First-principles data

When CsK4CuO2Se in P4/mmm (-1.5% uniaxial strain along [001]) is calculated with MACE-MPA-0 (machine-learned potential), the atomic volume is 29.5 A^3/atom.
We ran DFT-PBEsol on WCo3Al2 in P4/mmm, no. 123 ((001) biaxial strain, ε = +1.5%) and found that its atomic volume is 11.9 A^3/atom.
We ran rVV10 on AuPSe4 in P-1, no. 2 and found that its atomic volume is 28.7 A^3/atom.
When SrLaIr4Ge4 in Cmmm is calculated with DFT-PBEsol, the atomic volume is 18.4 A^3/atom.
When InGa2BP4 in R3m, no. 160 is calculated with DFT-HSE06, the atomic volume is 19.4 A^3/atom.
When MgCd3S3Se in Pm, no. 6 is calculated with DFT (LDA), the atomic volume is 24.4 A^3/atom.
When NaLi2Sb in R3m, no. 160 is calculated with SG4, the atomic volume is 24.3 A^3/atom.
We ran SOGGA on NaCl and found that its atomic volume is 21.8 A^3/atom. Experimentally, NaCl (Fm-3m) has a volume of 22.43 Å³/atom (diffraction).